[HSE06+BSE] BaSrHf2O6 (space group R3), +0.75% [0001]/[11-20] shear strain: refractive index at λ = 589 nm from the Bethe–Salpeter equation = 2.029
[LAK] Ir4CuPd5 (space group P2/m): DOS within ~0.4 eV of E_F = 1.014 states/eV per atom
[DFT (LDA)] MgCdO2 (space group R3m), at 8 GPa: cell volume per atom = 12.6 Å^3/atom
[MACE-MPA-0 (machine-learned potential)] hexagonal iron monogermanide (space group P6/mmm), biaxially strained by -3% in the (10-10) plane: lowest zone-center optical phonon frequency (negative if imaginary) = 127.8 1/cm
[DFT-HSE06] CdZn4Se5 (space group R3m), at the lattice parameters of CdZn4S5: theoretical lowest direct band-gap energy E_dir = 2.413 eV [observed: Cd0.2Zn0.8Se (alloy, zincblende, F-43m): band gap 2.37 eV (film, 300 K, spectroscopic ellipsometry)]
[DFT-r2SCAN] SrLaAgGe (space group F-43m): λ_ep = 0.114, electron mean free path at 300 K = 25.63 nm
[DFT-PBEsol] Sn2Ge5C (space group Cmm2), +1.6% biaxial strain in the (100) plane: theoretical bandgap energy = 0.00 eV
[PBEsol+DMFT] CoPt8 (space group I4/mmm), biaxially strained by +0.75% in the (001) plane: largest paramagnetic-state d-shell local moment at long times = 1.811 μ_B, maximum instantaneous local moment of a d shell = 2.013 μ_B
[PET-OMat-S (machine-learned potential)] ScTiFe4 (space group F-43m): cell volume per atom = 13.6 Å^3/atom
[DFT-r2SCAN] CdIn2SiO6 (space group R3), (0001)-plane biaxial strain: +2.25%, cell clamped out of plane (remark: without LO-TO splitting): ω_max(Γ) = 662 1/cm
[r2SCAN+D3(BJ)-ATM] Sb4S5 (space group P2_1): cell volume per atom = 29.7 Å^3/atom
[DFT-PBEsol] Ru2Co2Ni (space group P2/m): lowest zone-center optical phonon frequency (negative if imaginary) = 90.96 1/cm
[r2SCAN+rVV10] OsTlOCl4 (space group C2/m), biaxially strained by +3% in the (100) plane: cell parameter a = 11.62 Å, b = 3.793 Å, lattice constant c = 7.516 Å, density ρ = 5.911 g/cm³, mean nearest-neighbour distance = 2.332 Å, shortest center-to-vertex distance in the Os coordination polyhedron = 1.896 Å
[MACE-MPA-0 (machine-learned potential)] B20 CoGe (space group P213) (remark: without LO-TO splitting): ω_max(Γ) = 277 1/cm
[rSCAN] Mg2STe (space group P3m1), (0001)-plane biaxial strain: +2.25%, cell clamped out of plane: theoretical lowest direct band-gap energy E_dir = 2.087 eV
[PET-OMAD-S (machine-learned potential)] Cu2HgSnSeSTe2 (space group P1): transverse sound velocity v_t of the polycrystalline aggregate = 1.734 km s⁻¹, Debye temperature Θ_D from the average sound velocity = 196.3 K